We ran hybrid DFT (HSE06) on Si substituting for O in scrutinyite-type tin dioxide (1 in 16) (remark: doubtful) and found that its calculated largest spacing between adjacent energy levels near the Fermi level is 1.217 eV. Experimentally, SnO2 (Pbcn) has a band gap of 3.74 eV (film, optical transmission). We ran HISS on Cs2TeI4 in I4/mmm and found that its electron band mass is 0.58 m_e. When a (1 0 0)-oriented surface of Y5PtSe4 in I4/mmm (4.0 Å film) is calculated with r2SCAN+D3(BJ) (remark: doubtful: it includes the strain energy of another functional's geometry), the surface energy is 1.2 J/m^2. When SrIrRhO6 in P312 is calculated with DFT (r2SCAN), the DOS near E_F (about ±0.4 eV) is 0.534 states/eV per atom, the spin polarisation of the electronic states near the Fermi level is 24.06 %, the highest spin moment of any atom is 1.000 μ_B and the energy relative to the composition-weighted average of SrIr2O6 and SrRh2O6 in their P-31m forms is -21.38 meV per atom. We ran DFT-LDA on MgZr3Pt2PdAl2 in Amm2 and found that its DOS near E_F (about ±0.2 eV) is 0.571 states/eV per atom. We ran r2SCAN+SOC on the (110) surface of TiIrPdCu in F-43m (10.7 Å film) (remark: doubtful: it includes the strain energy of another functional's geometry) and found that its surface energy is 2.1 J/m^2. We ran PET-OMAD-S (machine-learned potential) on Sn3Ge5C2 in Imm2 and found that its Voigt–Reuss–Hill shear modulus is 29.98 GPa, its Hill-averaged Young's modulus is 79.67 GPa, its Voigt-Reuss-Hill Poisson ratio ν_VRH is 0.329, its empirical-model Hv is 4.527 GPa, its polycrystalline P-wave velocity is 4.458 km s⁻¹ and its polycrystalline transverse sound velocity is 2.251 km s⁻¹. When a neutral Cu vacancy (6-fold site) in Sc3Cu4Sn2 in P31m (27-atom cell) is calculated with OFR2, the DOS near E_F (about ±0.4 eV) is 0.608 states/eV per atom. We ran PBEsol+D3 on Al substituting for Hg (site 2 of 2) in MgHg2Zn3Te6 in P3m1 (1 in 8) (remark: doubtful: it includes the strain energy of another functional's geometry) and found that its energy of substitution is 0.1 eV. We ran DFT (PBEsol) on the (100) surface of UOSe in P4/nmm (5.7 Å film) and found that its mean NN distance is 2.421 Å, its slab thickness between the outermost nuclei is 5.132 Å and its shortest interatomic distance is 2.112 Å. When a (0 1 0)-oriented surface of CsLiCd3O4 in Cm (7.5 Å film) is calculated with PBEsol+D3(BJ) (remark: doubtful: it includes the strain energy of another functional's geometry), the surface energy is 1.0 J/m^2. We ran DFT (PBEsol) on a neutral Pt-on-Mn antisite in MnPt2Cu5 in Pbam (32-atom cell) and found that its DOS near E_F (about ±0.4 eV) is 0.419 states/eV per atom, its spin polarisation of the electronic states near the Fermi level is 0.89 %, its net spin magnetization integrated over the cell is 4.162 μ_B and its highest spin moment of any atom is 3.656 μ_B. When the neutral Ir vacancy (11-fold site) in ScIr6Si4 in P-6m2 (33-atom cell, from the pure elements) is calculated with OFR2 (remark: doubtful: it includes the strain energy of another functional's geometry), the ΔE_f is 1.7 eV. When the (11-20) surface of Ru5Ni2 in R-3m (6.6 Å film) is calculated with vdW-DF2, the DOS near E_F (about ±0.2 eV) is 1.470 states/eV per atom. We ran M06-SX on Ga substituting for W in WRh3 in P6_3/mmc (25% Ga) and found that its DOS near E_F (about ±0.4 eV) is 0.445 states/eV per atom. When Ca3Pd2In3Ge in P-62m is calculated with SevenNet-0 (machine-learned potential), the elastic stiffness c44 is 18.14 GPa, the Voigt-Reuss-Hill Poisson ratio ν_VRH is 0.380, the polycrystalline P-wave velocity is 3.586 km s⁻¹, the polycrystalline transverse sound velocity is 1.576 km s⁻¹ and the θ_D from elastic constants is 184.1 K. We ran PBEsol+DMFT on a neutral Sr vacancy (site 1 of 2) in Sr3ZrFe2O9 in P-3m1 (45-atom cell) and found that its largest long-lived d-shell local moment in the paramagnetic state is 3.537 μ_B and its largest instantaneous d-shell magnetic moment is 3.727 μ_B. When a two-dimensional crystal of C3NH5Br is calculated with DFT (r2SCAN), the calculated largest spacing between adjacent energy levels near the Fermi level is 4.217 eV and the calculated E_LUMO − E_HOMO is 4.217 eV. When a (11-20)-oriented surface of Fe2Co3Ni2 in R3m (6.2 Å film) is calculated with r2SCAN+rVV10, the magnetic moment is 1.9 μ_B/atom. We ran hybrid DFT (HSE06) on the neutral Mg vacancy in MgGa5 in R32 (24-atom cell) and found that its DOS near E_F (about ±0.4 eV) is 0.327 states/eV per atom. We ran optB88-vdW on a neutral Au-on-Zn antisite in MgScAu4Zn2 in R-3m (32-atom cell) and found that its DOS near E_F (about ±0.4 eV) is 0.341 states/eV per atom. When Fe12Ir2AlSn in P2/m is calculated with DFT (PBEsol), the DOS near E_F (about ±0.4 eV) is 0.846 states/eV per atom, the spin polarisation of the electronic states near the Fermi level is -20.87 %, the Voigt–Reuss–Hill shear modulus is 76.67 GPa, the Hill-averaged Young's modulus is 204.0 GPa, the highest spin moment of any atom is 2.545 μ_B and the energy relative to the composition-weighted average of Fe6IrAl and Fe6IrSn in their R-3m forms is 2.127 meV per atom. We ran r2SCAN-L on BaMg8Al4 in I4/mmm and found that its DOS near E_F (about ±0.4 eV) is 0.393 states/eV per atom. We ran DFT (PBEsol) on TiNb2As in I-4 and found that its cell volume per atom is 17 Å³/atom. We ran r2SCAN+rVV10 on Ge substituting for Ga in D03 Fe3Ga in Fm-3m (1 in 8) and found that its energy of substitution is 0.2 eV. When BaTa2O6 in P-31m is calculated with hybrid DFT (HSE06), the heat of formation is -3.2 eV atom⁻¹. When ordered GeSe0.25Te0.75 in Pm is calculated with HLE16, the median photon energy of the optical transitions is 1.744 eV. When the neutral Zn vacancy (site 4 of 5) in CdZn5SSe5 in Cm (36-atom cell) is calculated with hybrid DFT (HSE06), the calculated largest spacing between adjacent energy levels near the Fermi level is 2.207 eV and the calculated E_LUMO − E_HOMO is 0.000 eV. We ran DFT (PBEsol) on MnCo3Al4 in P4/mmm and found that its DOS near E_F (about ±0.4 eV) is 0.525 states/eV per atom, its spin polarisation of the electronic states near the Fermi level is -17.40 % and its highest spin moment of any atom is 1.933 μ_B. When the (110) surface of Y3Cu2 in Cmmm (8.5 Å film) is calculated with mBEEF, the DOS near E_F (about ±0.2 eV) is 1.147 states/eV per atom. We ran mBEEF on vanadium tetraphosphide (VP4) in C2/c and found that its DOS near E_F (about ±0.4 eV) is 0.452 states/eV per atom. When Al substituting for In (site 2 of 4) in ordered BaIn2.5Ga1.5 in C222 (1 in 15) is calculated with vdW-DF2, the DOS near E_F (about ±0.4 eV) is 0.321 states/eV per atom.